Q: What does PBE+U give for monoclinic Ag2CrF6Li (space group P21/c, no. 14)?
A: The cell volume per atom is 12.6 Å³ per atom.

Q: What does PBE give for rhombohedral Al2P5Sc2Y (space group R3m, no. 160)?
A: The cell volume per atom is 18.6 Å³ per atom.

Q: What does PET-OMAD-S (machine-learned potential) give for CsSnCl2Br (space group P4/mmm) (+3% biaxial strain in the (001) plane)?
A: The cell volume per atom is 36.8 Å³ per atom.

Q: What does SevenNet-l3i5+D3(BJ) (machine-learned potential) give for BaSrLaRuO6 (space group R3) (-1.5% biaxial strain in the (0001) plane)?
A: The cell volume per atom is 15.2 Å³ per atom.

Q: What does PET-MAD-S 1.6+D3(BJ) (machine-learned potential) give for PbSnPSb (space group R3m)?
A: The cell volume per atom is 36.1 Å³ per atom.

Q: What does PBE give for monoclinic CoO6P2 (space group C2/c, no. 15)?
A: The cell volume per atom is 11.8 Å³ per atom.

Task: estimate the r²SCAN result for tetragonal FePdPt2 (space group P4/mmm, no. 123) (remark: not the ground state).
Answer: cell volume per atom 14.6 Å³ per atom

Task: estimate the PBEsol result for TiVO4 (space group Cmmm).
Answer: cell volume per atom 10.0 Å³ per atom

In the lab, BP (F-43m) shows a volume of 11.77 Å³/atom (diffraction).
Q: What does rev-vdW-DF2 give for hexagonal BP (space group P63/mmc, no. 194)?
A: The cell volume per atom is 15.8 Å³ per atom.

Q: What does r²SCAN give for trigonal Co2Fe3Pt (space group P-3m1, no. 164)?
A: The cell volume per atom is 12.4 Å³ per atom.

Task: estimate the PBEsol result for Sn2SSe (space group R-3m) (-1% biaxial strain in the (11-20) plane).
Answer: cell volume per atom 24.7 Å³ per atom

Q: What does PET-OMat-S (machine-learned potential) give for monoclinic IrNi2PdSi4 (space group Pm, no. 6) (+1% isotropic strain within the (010) plane)?
A: The cell volume per atom is 13.6 Å³ per atom.

Task: estimate the rev-vdW-DF2 result for Zn3GeO4 (space group R3m) (-1% biaxial strain in the (0001) plane).
Answer: cell volume per atom 12.4 Å³ per atom

Q: What does MEAM (force field) give for orthorhombic Co3Mn2Ni3 (space group Pmm2, no. 25)?
A: The cell volume per atom is 11.2 Å³ per atom.

Task: estimate the MACE-MPA-0 (machine-learned potential) result for monoclinic Cu2GeO2 (space group C2/c, no. 15).
Answer: cell volume per atom 13.3 Å³ per atom

Task: estimate the PET-MAD-S 1.6 (machine-learned potential) result for CdRuP2 (space group R3m).
Answer: cell volume per atom 20.6 Å³ per atom